DFT results

We ran r²SCAN on In5Ni2Y4 (#10) and found that its cell volume per atom is 23.4 Å³/atom. We ran r²SCAN on PdSrAs (#187) and found that its cell volume per atom is 23.7 Å³/atom. When Pd2YGeSi (#107) is calculated with r²SCAN, the cell volume per atom is 17.5 Å³/atom. When ordered ScIn0.5Al0.5 (#47) is calculated with r²SCAN, the cell volume per atom is 20.8 Å³/atom. We ran r²SCAN on In3Ag (#123) and found that its cell volume per atom is 23.2 Å³/atom. We ran r2SCAN+rVV10 on Sn2Rb3I5Cl2 (#139) and found that its cell volume per atom is 45.2 Å³/atom. We ran r²SCAN on Ag3RhMg6 (#11) and found that its cell volume per atom is 17.9 Å³/atom. We ran r²SCAN on NbHfSc (#129) and found that its cell volume per atom is 21.7 Å³/atom. When Zr4CAs2N (P-3m1) is calculated with r²SCAN, the cell volume per atom is 16.2 Å³/atom. We ran r²SCAN on SnGaBa4 (#2) and found that its cell volume per atom is 45.2 Å³/atom. We ran r²SCAN on Sn2PdIrLa (#11) and found that its cell volume per atom is 22.4 Å³/atom. When SrTeSe2 (#6) is calculated with r2SCAN+rVV10, the cell volume per atom is 29.3 Å³/atom. When Cs3GaBr4 (Pmn21) is calculated with r2SCAN+rVV10, the cell volume per atom is 43.3 Å³/atom. We ran r2SCAN+rVV10 on C14H6K2O18Tb2 (#2) and found that its cell volume per atom is 11.4 Å³/atom. When C14H6K2O18Tb2 (P-1) is measured, the volume is 11.90 Å³/atom (293 K, diffraction). We ran r²SCAN on elpasolite ScKRb2F6 (#225) and found that its cell volume per atom is 18.4 Å³/atom. Experimentally, it has a volume of 18.34 Å³/atom (300 K, diffraction). We ran r2SCAN+rVV10 on RbKCd2Cl6 (Cmcm) and found that its cell volume per atom is 30.2 Å³/atom. We ran r2SCAN+rVV10 on PtCa2Sb (#11) and found that its cell volume per atom is 25.9 Å³/atom. When BiNiAs (#14) is calculated with r²SCAN, the cell volume per atom is 19.8 Å³/atom. We ran r2SCAN+U on WNbO4 (#65) and found that its cell volume per atom is 12.0 Å³/atom. We ran r²SCAN on Cu2Pd9W (#123) and found that its cell volume per atom is 14.4 Å³/atom. We ran r²SCAN on PdPbCsF6 (#74) and found that its cell volume per atom is 18.8 Å³/atom. We ran r²SCAN on Ga2Zn15Sr2 (#166) and found that its cell volume per atom is 16.6 Å³/atom. When Cr8Ga3AgSe16 (#115) is calculated with r²SCAN, the cell volume per atom is 21.6 Å³/atom. We ran r²SCAN on AlPO4-31 and found that its cell volume per atom is 17.5 Å³/atom. As measured, AlPO4 (P3121) has a volume of 12.89 Å³/atom (diffraction).